{"compound": "orthorhombic ordered CsBa₀.₅Ca₀.₅Sb", "space_group": "Pccm", "method": "r2SCAN+rVV10", "D_calc [g/cm³]": 4.04, "E_coh [eV per atom]": 2.92}
{"compound": "orthorhombic NaScTi₂O₆", "space_group": "Pmc2₁", "method": "HSE06 hybrid DFT", "calculated VBM–CBM gap [eV]": 4.43}
{"compound": "orthorhombic K₂NaOsO₆", "space_group": "Fmm2", "method": "r2SCAN meta-GGA", "magnetic moment [Bohr magnetons per atom]": 0.00}
{"compound": "monoclinic K₂SiSe₃", "space_group": "C2/m", "method": "r2SCAN+rVV10", "atomic volume [Å³/atom]": 30.1}
{"compound": "MgCu2-type PrNi₂", "method": "GGA-PBE", "atomic volume [Å³/atom]": 16.7, "measured": "volume 16.01 Å³/atom (diffraction)"}
{"compound": "tetragonal CrVO₅", "space_group": "P4/n", "system": "bands: r2scan", "method": "r2SCAN meta-GGA", "bandwidth W of the frontier d band [eV]": 1.00, "maximum hopping amplitude t_max of the frontier d bands [eV]": 0.112, "electronic dimensionality from the connectivity of the dominant hopping integrals": 2, "on-site energy spread within the frontier d manifold [eV]": 0.00}
{"compound": "orthorhombic Cr₃F₇", "space_group": "Cmcm", "method": "r2SCAN+U", "D_calc [g/cm³]": 3.62, "signed distance to the hull of all other phases (positive above) [meV/atom]": 32}
{"compound": "trigonal Si₇C₄N₄", "space_group": "P3m1", "method": "r2SCAN meta-GGA", "D_calc [g/cm³]": 3.20, "signed distance to the hull of all other phases (positive above) [meV/atom]": 96, "E_coh [eV per atom]": 6.15}
{"compound": "cubic CaCdS₂", "space_group": "F4̄3m", "method": "HSE06 hybrid DFT", "calculated minimum direct energy gap [eV]": 2.84}
{"compound": "orthorhombic La₂Be₂O₄Te", "space_group": "C222", "method": "GGA-PBE", "calculated VBM–CBM gap [eV]": 1.59}
{"compound": "triclinic RbSbS₂", "space_group": "P1̄", "method": "HSE06 hybrid DFT", "calculated minimum direct energy gap [eV]": 2.71}
{"compound": "hexagonal Lu₂CS", "space_group": "P6₃/mmc", "method": "r2SCAN meta-GGA", "D_calc [g/cm³]": 9.35, "signed distance to the hull of all other phases (positive above) [meV/atom]": 19, "E_coh [eV per atom]": 6.34}